compound, symmetry, theory, remark, result, experiment
BiCrO4, No. 141, DFT-r2SCAN, -, max. atomic moment 0.84 Bohr magnetons; magnetisation μ_0M 0.14 T; ferromagnetic stabilization energy relative to the lowest competing magnetic order 23 meV per magnetic atom, -
Sc3Co2Si3, Cmcm, DFT-r2SCAN, the magnetic order is undecided, max. atomic moment 0.85 Bohr magnetons; magnetisation μ_0M 0.00 T; abs(P(E_F)) 0.00 %; ferromagnetic stabilization energy relative to the lowest competing magnetic order -4 meV per magnetic atom, -
Fe5Ni7, No. 12, DFT-r2SCAN, -, max. atomic moment 3.01 Bohr magnetons; magnetisation μ_0M 1.68 T; abs(P(E_F)) 57 %; ferromagnetic stabilization energy relative to the lowest competing magnetic order 65 meV per magnetic atom, -
LaHg2, No. 191, DFT-r2SCAN, the magnetic order is undecided, max. atomic moment 0.12 Bohr magnetons; magnetisation μ_0M 0.00 T; abs(P(E_F)) 0.00 %; ferromagnetic stabilization energy relative to the lowest competing magnetic order -2 meV per magnetic atom, -
Gd7Ti8O26, No. 1, r²SCAN+U, the magnetic order is undecided, max. atomic moment 6.83 Bohr magnetons; magnetisation μ_0M 0.17 T; ferromagnetic stabilization energy relative to the lowest competing magnetic order -2 meV per magnetic atom, -
TmScIn, No. 194, DFT-r2SCAN, 4f moments left out, max. atomic moment 0.27 Bohr magnetons; magnetisation μ_0M 0.12 T; abs(P(E_F)) 64 %; ferromagnetic stabilization energy relative to the lowest competing magnetic order 9 meV per magnetic atom, -
Ti2VO5, C2/c, r²SCAN+U, -, max. atomic moment 2.02 Bohr magnetons; magnetisation μ_0M 0.00 T; ferromagnetic stabilization energy relative to the lowest competing magnetic order -4 meV per magnetic atom, -
CaVO2, No. 141, DFT-r2SCAN, -, max. atomic moment 2.15 Bohr magnetons; magnetisation μ_0M 0.00 T; ferromagnetic stabilization energy relative to the lowest competing magnetic order -146 meV per magnetic atom, -
LiIrF6, No. 148, DFT-r2SCAN, -, max. atomic moment 0.90 Bohr magnetons; magnetisation μ_0M 0.00 T, -
Co2FeSe4, No. 12, DFT-r2SCAN, -, max. atomic moment 3.15 Bohr magnetons; magnetisation μ_0M 0.00 T; abs(P(E_F)) 0.00 %; ferromagnetic stabilization energy relative to the lowest competing magnetic order -45 meV per magnetic atom, -
MnCoP, No. 62, DFT-r2SCAN, -, max. atomic moment 3.14 Bohr magnetons; abs(P(E_F)) 48 %; ferromagnetic stabilization energy relative to the lowest competing magnetic order 50 meV per magnetic atom, -
CaV4O6, No. 63, DFT-r2SCAN, -, max. atomic moment 1.71 Bohr magnetons; magnetisation μ_0M 0.00 T; ferromagnetic stabilization energy relative to the lowest competing magnetic order -180 meV per magnetic atom, -
Cs2Rh2Sn, R-3m, r²SCAN+rVV10, the magnetic order is undecided, max. atomic moment 0.04 Bohr magnetons; magnetisation μ_0M 0.02 T; abs(P(E_F)) 6 %, -
scheelite-type EuMoO4, -, r²SCANh, -, max. atomic moment 6.71 Bohr magnetons; magnetisation μ_0M 0.96 T; ferromagnetic stabilization energy relative to the lowest competing magnetic order 4 meV per magnetic atom, -
K2PtCl6-type Cs2TcCl6, -, r²SCAN+rVV10, -, max. atomic moment 2.07 Bohr magnetons; magnetisation μ_0M 0.00 T; ferromagnetic stabilization energy relative to the lowest competing magnetic order -5 meV per magnetic atom, -
Mn4RuGa5, No. 83, DFT-r2SCAN, -, max. atomic moment 3.63 Bohr magnetons; magnetisation μ_0M 0.00 T; abs(P(E_F)) 0.00 %; ferromagnetic stabilization energy relative to the lowest competing magnetic order -47 meV per magnetic atom, -
Ti3V2O9, No. 15, r²SCAN+U, -, max. atomic moment 1.42 Bohr magnetons; magnetisation μ_0M 0.00 T; ferromagnetic stabilization energy relative to the lowest competing magnetic order -6 meV per magnetic atom, -
8H hexagonal perovskite Ba2CrTaO6, -, r²SCAN+U, -, max. atomic moment 2.35 Bohr magnetons; magnetisation μ_0M 0.00 T; ferromagnetic stabilization energy relative to the lowest competing magnetic order -57 meV per magnetic atom, -
V3Au2, I4/mmm, DFT-r2SCAN, -, max. atomic moment 1.50 Bohr magnetons; magnetisation μ_0M 0.00 T; abs(P(E_F)) 0.00 %; ferromagnetic stabilization energy relative to the lowest competing magnetic order -62 meV per magnetic atom, -
Mn3TeO6, No. 148, r²SCAN+U, -, max. atomic moment 4.19 Bohr magnetons; magnetisation μ_0M 0.00 T; ferromagnetic stabilization energy relative to the lowest competing magnetic order -15 meV per magnetic atom, -
triclinic FeVO4, -, r²SCAN+U, -, max. atomic moment 3.99 Bohr magnetons; magnetisation μ_0M 0.00 T; ferromagnetic stabilization energy relative to the lowest competing magnetic order -10 meV per magnetic atom, "ordered moment 4.51 μB (for Fe, the largest of three sites, along the ellipse's major axis, at 2 K, by neutron diffraction)"
Cr4ZnGaC2, P-6m2, DFT-r2SCAN, the magnetic order is undecided, max. atomic moment 2.00 Bohr magnetons; magnetisation μ_0M 0.06 T; abs(P(E_F)) 34 %; ferromagnetic stabilization energy relative to the lowest competing magnetic order -82 meV per magnetic atom, -
8H-BaMnO3, -, r²SCAN+U, -, max. atomic moment 2.57 Bohr magnetons; magnetisation μ_0M 0.00 T; ferromagnetic stabilization energy relative to the lowest competing magnetic order -71 meV per magnetic atom, "BaMnO3 (P63cm): ordered moment 1.31 μB (for Mn, at 1.7 K, by neutron diffraction, on a powder)"
Li4Ti5V3O16, No. 10, r²SCAN+U, the magnetic order is undecided, max. atomic moment 1.84 Bohr magnetons; magnetisation μ_0M 0.00 T; ferromagnetic stabilization energy relative to the lowest competing magnetic order -12 meV per magnetic atom, -
Cu3GaS4, No. 121, DFT-HSE06, -, max. atomic moment 0.24 Bohr magnetons; magnetisation μ_0M 0.12 T, -
Cr2SnTeO8, Cmmm, r²SCAN+U, -, max. atomic moment 2.42 Bohr magnetons; magnetisation μ_0M 0.00 T; ferromagnetic stabilization energy relative to the lowest competing magnetic order -7 meV per magnetic atom, -
V12O29, No. 12, DFT-r2SCAN, the magnetic order is undecided, max. atomic moment 0.31 Bohr magnetons; magnetisation μ_0M 0.05 T; abs(P(E_F)) 93 %; ferromagnetic stabilization energy relative to the lowest competing magnetic order 1 meV per magnetic atom, -
La4Pb2O, I4/mmm, DFT-r2SCAN, -, max. atomic moment 0.19 Bohr magnetons; magnetisation μ_0M 0.09 T; abs(P(E_F)) 50 %, -
alpha-VTeO4, -, r²SCAN+U+rVV10, the magnetic order is undecided, max. atomic moment 0.71 Bohr magnetons; magnetisation μ_0M 0.15 T; ferromagnetic stabilization energy relative to the lowest competing magnetic order 0.0 meV per magnetic atom, -
Mn3Ga2Al2, No. 139, DFT-r2SCAN, -, max. atomic moment 3.23 Bohr magnetons; magnetisation μ_0M 0.40 T; abs(P(E_F)) 13 %; ferromagnetic stabilization energy relative to the lowest competing magnetic order -35 meV per magnetic atom, -
SrRuO4, I41/a, DFT-r2SCAN, -, max. atomic moment 0.80 Bohr magnetons; magnetisation μ_0M 0.00 T; ferromagnetic stabilization energy relative to the lowest competing magnetic order -7 meV per magnetic atom, -
Sr2NiTeO6, I4/m, r²SCAN+U, -, max. atomic moment 1.71 Bohr magnetons; magnetisation μ_0M 0.00 T; ferromagnetic stabilization energy relative to the lowest competing magnetic order -21 meV per magnetic atom, -